At the DFT (PBE) level, wurtzite Si0.5Ge0.5 (P63mc) shows a compression modulus of 75 GPa.

According to DFT (PBEsol), ordered Mg0.8Cd0.2O (Immm) (at 8 GPa) has a mean atomic volume of 9.7 Å³ per atom.

According to DFT (PBE), Au (Fm-3m) has a mean atomic volume of 17.9 Å³ per atom. In experiments on Au (Fm-3m), the volume is 16.88 Å³/atom (293 K, diffraction).

At the r²SCAN+rVV10 level, ZnSiN2 (P-6m2) shows a DOS near EF (about ±0.2 eV) of 0.362 states/eV per atom.